DFT results

DFT-PBEsol run on cubic yttrium copper oxide YCu₇O₁₂ (Im-3) finished: density of states within about 0.4 eV of the Fermi level = 0.413 states/eV per atom
DFT-PBEsol run on tetragonal Sn₄SbAs₂ (101) surface (I-42m), 5.2 Å film finished: work function = 4.48 eV
PET-OMat-S (machine-learned potential) run on tetragonal RuPtNi₂ intermetallic (P4/mmm) finished: bulk modulus = 233 GPa
DFT (LDA) run on monoclinic Fe₃CoPd₂Ni₆ intermetallic (Pm) finished: density of states within about 0.4 eV of the Fermi level = 0.967 states/eV per atom, spin polarisation near the Fermi level = -56.76 %, largest spin moment on one atom = 2.846 μB
r2SCAN+D3(BJ) run on trigonal VMo₃S₃Se₅ (P3m1), Sb_Se (site 4 of 5), 1 in 15 (remark: doubtful: the cells may be in different spin or electronic states, so their differences needn't come from the stated change) finished: spin polarisation near the Fermi level = -18.87 %, net spin moment of the cell = 3.768 μB
AM05 run on triclinic tantalum tungsten chromium nitride TaW₂CrN₄ (P1), V_W (q = 0) (site 2 of 2), 32-atom cell finished: density of states within about 0.4 eV of the Fermi level = 0.345 states/eV per atom, spin polarisation near the Fermi level = -1.25 %, net spin moment of the cell = 0.932 μB, largest spin moment on one atom = 2.360 μB
hybrid DFT (HSE06) run on rhombohedral Hf₂Cr₃Al intermetallic (R-3m), V_Al (q = 0), 24-atom cell, from the pure elements (remark: doubtful: it includes the strain energy of another functional's geometry) finished: formation energy = 4.15 eV
DFT (LDA) run on YCoAl2, (001) film, about 14 Å thick, with Ge for the outermost Al finished: density of states within about 0.2 eV of the Fermi level = 0.711 states/eV per atom
HISS run on hexagonal zirconium titanium nitride Zr₂TiN (11-20) surface (P6₃/mmc), 6.3 Å film finished: density of states within about 0.2 eV of the Fermi level = 0.689 states/eV per atom
BEEF-vdW run on rhombohedral RuIr₂Co₂ intermetallic (R-3m) finished: net magnetic moment = 0.63 μB/atom
hybrid DFT (HSE06) run on rhombohedral magnesium zinc tungsten oxide Mg₂ZnWO₆ (R3), Ga_Mg (site 2 of 2), 1 in 8 (remark: doubtful: it includes the strain energy of another functional's geometry) finished: substitution energy = 3.57 eV
DFT (r2SCAN) run on In2Ga3AsSb4 (Imm2), (010) surface, 4.4 Å film finished: ionization energy = 4.89 eV
DFT (r2SCAN) run on monoclinic WMgO₄, Sr_W, 1 in 8 finished: net spin moment of the cell = 4 μB, largest spin moment on one atom = 0.824 μB
PET-OMat-S (machine-learned potential) run on monoclinic Sb₂Se₃ (P2₁/m) finished: volume = 30.7 Å³/atom; vs experimental value: Sb2Se3 (Pnma): volume 26.92 Å³/atom (diffraction)
r2SCAN+SOC run on Sr2Pt2Al3 (C2/m), (001) surface, 12.9 Å film (remark: doubtful) finished: density of states within about 0.2 eV of the Fermi level = 0.342 states/eV per atom
DFT (r2SCAN) run on orthorhombic yttrium scandium germanide YScGe₂ (Pmc2₁) finished: volume = 21.0 Å³/atom
HSE06+D3(BJ) run on monoclinic IrS₂O₈ (C2/m), Cl_O (site 1 of 3), 1 in 24 finished: calculated widest gap near the Fermi level = 1.946 eV, calculated gap between filled and empty levels = 1.076 eV, net spin moment of the cell = 2 μB, largest spin moment on one atom = 0.560 μB
GAM run on tetragonal nickel tantalum oxide NiTa₂O₆ (P4₂/mnm), Au_Ta, 1 in 8 finished: calculated widest gap near the Fermi level = 0.391 eV, calculated gap between filled and empty levels = 0.391 eV
hybrid DFT (HSE06) run on monoclinic Cs₃BAs₂ (110) surface (C2/c), 6.7 Å film finished: surface energy = 0.16 J/m2
MACE-MPA-0 (machine-learned potential) run on tetragonal Mg₄NiCu intermetallic (P4/mcc), (101) surface, 4.0 Å film finished: surface energy = 0.90 J/m2
PET-MAD-S 1.6 (machine-learned potential) run on monoclinic ScTiPd₃Au₄ intermetallic (Cm) finished: volume = 16.5 Å³/atom
DFT (r2SCAN) run on Ag2O3 (Fdd2) (remark: doubtful) finished: hole mass (harmonic mean over directions) = 2.955 m_e
DFT (r2SCAN) run on titanium selenide TiSe₂, As_Se in a sheet, 1 in 24 finished: work function = 5.76 eV
PET-OMat-S (machine-learned potential) run on triclinic Pt₅Cu₄ intermetallic (P1), V_Cu (q = 0) (site 2 of 4), 36-atom cell, Pt-rich finished: formation energy = 1.00 eV